Simulation summary

InGa5AlP7 (R3m) by DFT-PBEsol => B0 82 GPa
NaGeCl3 (R3c), +1.5% isotropic strain within the (0001) plane by DFT-r2SCAN => perpendicular strain ε⊥ along the (0001) normal -1.276 %
RuNi2Cu (P-6m2), -1.5% uniaxial strain along [1-100] by DFT-PBEsol => average DOS within approximately ±0.2 eV of the Fermi level 1.091 states/eV per atom, mean carrier speed at the Fermi energy 3.155 10⁵ m/s, orientationally averaged unscreened plasma frequency 6.053 eV, ρ0λ averaged over transport directions 6.287 10⁻¹⁶ Ω m², strain energy per atom 2.068 meV atom⁻¹, uniaxial stress σ (positive in tension) -3.991 GPa
Cu2Ga2Te3S (C2) by DFT-HSE06 => calculated density 5.604 g/cm3, average nearest-neighbor distance 2.434 Å, cell length a 12.95 Å, lattice parameter b 5.910 Å, length of lattice vector c 5.876 Å, lattice angle β of the conventional cell 116.1 degrees
ScBi2SbS6 (P1), [001] axis strained uniaxially by -2.4% by DD-RSH-CAM => computed Eg 2.3 eV
Mg7S2Se3Te2 (R3m) by DFT-HSE06 => computed Eg 2.2 eV
In4S2TeSe3 (P1) by DFT (LDA) (remark: doubtful: it includes the strain energy of another functional's geometry) => ΔE_mix vs. Imm2 In2STe2 and Imm2 In2SSe2 4.597 meV atom⁻¹
CrMoNi8 (P4/m) by DFT-r2SCAN => calculated density 9.396 g/cm3, average nearest-neighbor distance 2.462 Å, cell length a 5.596 Å, length of lattice vector c 3.485 Å, mean nearest-neighbour (NN) distance of molybdenum for a coordination number of 12 2.513 Å, mean nearest-neighbour (NN) distance of chromium for a coordination number of 12 2.464 Å
NbRu (Pmmn) by vdW-DF2 => computed Eg 0.0 eV
SrGa2B2N (I4/mmm) by DFT-r2SCAN => ΔHf -0.4 eV per atom
YTiNi4Ga2 (P-6m2) by HISS+SOC => mean atomic volume 14 Å3/atom
Sc3In2YN6 (Amm2) by DFT-PBEsol => ΔHf -1.2 eV per atom
LuNi4Ga (F-43m) by DFT-HSE06 => average DOS within approximately ±0.2 eV of the Fermi level 0.524 states/eV per atom
CdCN2 (I-42d), +1.5% isotropic strain within the (100) plane by DFT-HSE06 => mean atomic volume 17 Å3/atom [measured: unstrained CdCN2 (R-3m): volume 13.10 Å³/atom (diffraction)]
Au2SiS3 (Cc) by vdW-DF3-opt1 => computed minimum vertical band gap 1.796 eV
BaBiO2Br (I4mm) by DFT-r2SCAN (remark: without LO-TO splitting) => maximum zone-center phonon frequency (no LO-TO splitting) 418 cm⁻¹